Task: estimate the PET-OMAD-S+D3(BJ) (machine-learned potential) result for PbHfS3 (Pnma).
Answer: volume per atom 21.4 A^3/atom
Experiment gives it a volume of 23.40 Å³/atom (diffraction).

Task: estimate the PBE result for the (110) surface of Heusler FeCo2Ge (Fm-3m) (6.1 Å film).
Answer: vacuum work function 4.75 eV

Q: What does PBE give for a neutral Ti vacancy in alpha-titanium (P63/mmc, no. 194) (36-atom cell, from the pure elements)?
A: The formation energy is 2.10 eV.
Measurements on Ti (P63/mmc) find a vacancy formation energy of 1.27 eV.

Task: estimate the HSEsol result for Ag3Cr3Se2STe3 (Cm, no. 8).
Answer: largest atomic spin magnetic moment 3.222 μB

Q: What does MACE-MPA-0 (machine-learned potential) give for C substituting for B in MoAlB MAB phase (Cmcm) (1 in 10)?
A: The energy of substitution is 2.48 eV.

Task: estimate the PBE+D3(BJ) result for a sheet of MoReS4 (Pmmn) (1 layer).
Answer: enthalpy of formation -0.62 eV/atom

Task: estimate the HSE06 result for a 2D form of Sc2BiSbSe4Te2 (Cm, no. 8) (1 layer) (remark: doubtful).
Answer: E_vac − E_VBM 4.85 eV

Q: What does PBE give for the (10-10) surface of Sc2AlN3 (P-3m1) (5.4 Å film)?
A: The surface energy γ is 2.44 J/m2.

Q: What does HSE06@PBE give for a 2D form of bismuth trisulfide (R-3m, no. 166) (2 layers)?
A: The calculated energy gap is 1.42 eV.
As measured, bulk Bi2S3 (Pnma) has a band gap of 1.3 eV (298 K).

Task: estimate the rev-vdW-DF2 result for a sheet of BP (P63/mmc) (1 layer).
Answer: E_vac − E_VBM 5.25 eV

Q: What does PET-MAD-S 1.6 (machine-learned potential) give for Bi incorporated on the Te sublattice in a sheet of HfSTe (1 in 12)?
A: The energy of substitution is 1.85 eV.

Q: What does PW91 give for epsilon-Au3In?
A: The average DOS within approximately ±0.2 eV of the Fermi level is 0.312 states/eV per atom.

Task: estimate the PBEsol result for VWFe4Al2 (P4/mmm).
Answer: a-axis lattice constant 4.043 Å and cell parameter along the c axis 5.718 Å

Q: What does revTPSS give for CoPt3Si4 (Pm)?
A: The average DOS within approximately ±0.4 eV of the Fermi level is 0.258 states/eV per atom.

Task: estimate the PBE result for a neutral In vacancy defect (site 3 of 3) in In3Ga3Al2N8 (Cm, no. 8) (32-atom cell).
Answer: average outward displacement of the defect's nearest neighbors 0.106 Å and largest atomic shift in the host crystal 0.147 Å

Q: What does PET-MAD-S 1.6 (machine-learned potential) give for KRbWCl6 (F-43m) (remark: doubtful: the cell and its end members may not have kept one structure)?
A: The mixing enthalpy with respect to Fm-3m Rb2WCl6 and Fm-3m K2WCl6 is 1.341 meV/atom.

Q: What does EAM (force field) give for TaW6 (Fmmm, no. 69)?
A: The lowest optical-branch frequency at the BZ center (negative for an imaginary mode) is 51.16 cm-1.

Q: What does r²SCAN give for the L12 PtNi3(111) surface (Pm-3m, no. 221) (8.4 Å film)?
A: The magnetization M is 0.75 μB/atom.

Task: estimate the MACE-MPA-0 (machine-learned potential) result for FeCoB (Fmmm).
Answer: enthalpy of formation -0.27 eV/atom

Q: What does PBE give for Sn incorporated on the Ga sublattice in gallium(III) antimonide (1 in 16)?
A: The a-axis lattice constant is 6.263 Å, the mean dopant–neighbour distance over the 4 closest atoms is 2.879 Å and the volume change per atom is 2.179 %.

Q: What does PBEsol give for the hafnium titanate(010) surface (P21/m, no. 11) (5.8 Å film)?
A: The EA is 3.50 eV.

Task: estimate the LDA result for a sheet of WMoSe2Te2 (Pmn21) (1 layer) (remark: doubtful: the gap is so narrow that the bands may be crossed or inverted).
Answer: calculated energy gap 0.12 eV

Task: estimate the rev-vdW-DF2 result for a 2D form of ScGeSbTe4 (R3m, no. 160) (2 layers) (remark: doubtful).
Answer: E_vac − E_VBM 4.85 eV

Task: estimate the revPBE result for HfZrN2 (P4/mmm, no. 123).
Answer: calculated energy gap 0.00 eV